Computed values

Formula, Space group, Case, expt., Functional, Remark, Result
rhombohedral Co1 Mn3 O8 Tl1, "R3̄m, No. 166", -, -, r2SCAN+rVV10, -, modulus of elasticity in shear 33 GPa; Young's modulus of elasticity 85 GPa
orthorhombic Fe2 H1 O4, "Pmc2₁, No. 26", -, -, r2SCAN+rVV10, -, max. atomic moment 3.64 μ_B; magnetic polarization J 0.18 T; magnitude of the spin polarisation P at the Fermi energy 74 %; energy of the lowest non-ferromagnetic order relative to the ferromagnetic state -207 meV per magnetic atom
orthorhombic B4 Eu2 Rh4 Ru1, "Fmmm, No. 69", -, -, r2SCAN, -, net spin moment 1.19 μ_B/atom
monoclinic Cd1 F5 Fe1, "C2/c, No. 15", -, -, r2SCAN+U, -, net spin moment 0.00 μ_B/atom
cubic Ba2 Mn1 O6 U1, "Fm3̄m, No. 225", -, -, r2SCAN+U, -, calculated VBM–CBM gap 1.12 eV
CsRbCrO4, C2/m, -, -, HSE06, -, calculated lowest direct bandgap 4.61 eV
orthorhombic Al1 H1 Te1, "Pmn2₁, No. 31", -, -, HSE06, without LO-TO splitting, maximum zone-center phonon frequency (no LO-TO splitting) 1927 1/cm
NbNS4, P-1, -, -, r2SCAN+rVV10, -, volume per atom 22.3 Å³ per atom
rhombohedral sodium lutetium sulfide, "R3̄m, No. 166", -, "volume = 21.69 Å³/atom (300 K, diffraction)", HSEsol, -, volume per atom 21.2 Å³ per atom
tetragonal Sb1 Sm1 Te1, "I4/mmm, No. 139", -, -, r2SCAN, -, formation energy from the elements -1.32 eV/atom
monoclinic Al3 Sb1 Se4, "C2/m, No. 12", -, -, r2SCAN+rVV10, -, volume per atom 28.6 Å³ per atom
orthorhombic Sb1 Te1 V2, "Pmm2, No. 25", -, -, PBEsol, -, calculated density 7.22 g/cm^3; density of states at the Fermi level 0.70 per eV per atom
orthorhombic Cu3 P1 S3 Se1, "Pmn2₁, No. 31", -, -, HSE06, -, calculated lowest direct bandgap 2.15 eV; calculated density 4.49 g/cm^3
double perovskite LiBa2ReO6, Fm-3m, -, -, r2SCAN, -, calculated density 6.99 g/cm^3; energy above the convex hull of competing phases -90 meV/atom; atomization energy per atom 5.62 eV/atom
orthorhombic Co1 P1 Rh1, "Pnma, No. 62", -, -, PBE, -, max. atomic moment 0.16 μ_B; magnetic polarization J 0.06 T; magnitude of the spin polarisation P at the Fermi energy 25 %; energy of the lowest non-ferromagnetic order relative to the ferromagnetic state 0.0 meV per magnetic atom
hexagonal Ba1 Nb3 Sn5, "P6/mmm, No. 191", spin-restricted, -, r2SCAN, -, volume per atom 25.2 Å³ per atom
KSrZr2F11, Immm, -, -, r2SCAN, -, calculated density 3.56 g/cm^3; atomization energy per atom 5.57 eV/atom
tetragonal B1 F4 I2 Na3, "P4̄2₁m, No. 113", -, -, PBE, -, volume per atom 22.3 Å³ per atom
hexagonal Bi1 K1 Zn1, "P6₃/mmc, No. 194", -, -, r2SCAN+rVV10, -, volume per atom 32.6 Å³ per atom
hexagonal In1 Rh1, "P6/mmm, No. 191", -, -, r2SCAN, -, calculated density 9.22 g/cm^3; energy above the convex hull of competing phases 133 meV/atom; atomization energy per atom 4.30 eV/atom; density of states at the Fermi level 0.39 per eV per atom
Rb2SnTe5, I4/mcm, -, -, r2SCAN, -, net spin moment 0.00 μ_B/atom
orthorhombic K2 Pd1 Te1, "Cmcm, No. 63", -, -, r2SCAN, -, formation energy from the elements -0.82 eV/atom
cubic Ag3 Bi2 Cs3, "I4̄3m, No. 217", -, -, HSE06, -, calculated VBM–CBM gap 0.49 eV
monoclinic Li2 Ni1 O4 V1, "Cm, No. 8", -, -, r2SCAN, -, calculated lowest direct bandgap 0.81 eV